Simulation summary

* orthorhombic MnSO4 (space group Cmcm): DFT-PBE lattice constant a 5.325 Å, lattice constant b 8.177 Å, lattice constant c 6.923 Å, density 3.327 g/cm³, mean distance to the nearest neighbour 1.590 Å, shortest distance from S to its first shell of neighbours 1.473 Å [experimental value: a = 5.267, b = 8.046, c = 6.848 Å (diffraction, on the paper's own axes), density 3.46 g/cm³ (α, X-ray density, from lattice constants)]
* CuPt-ordered In0.5Ga0.5As (space group R3m): PET-MAD-S 1.6+D3(BJ) (machine-learned potential) shear modulus (Hill average) 31.42 GPa, Young's modulus (Hill average) 80.29 GPa, energy relative to the Amm2 structure 12.66 meV/atom, Poisson's ratio (Hill average) 0.278, Vickers hardness (empirical estimate) 4.744 GPa, longitudinal speed of sound in a polycrystal 4.309 km/s
* rhombohedral BaTiO3: B3LYP calculated band gap 4.35 eV [experimental value: BaTiO3 (P4mm): band gap 3.3 eV (n-type)]
* cubic Ba2ZnTeO6 (space group Fm-3m), biaxial ε∥ = -2%, (001) plane: PET-OMAD-S (machine-learned potential) energy relative to the unstrained cell 6.668 meV/atom, mean in-plane stress, positive in tension -4.112 GPa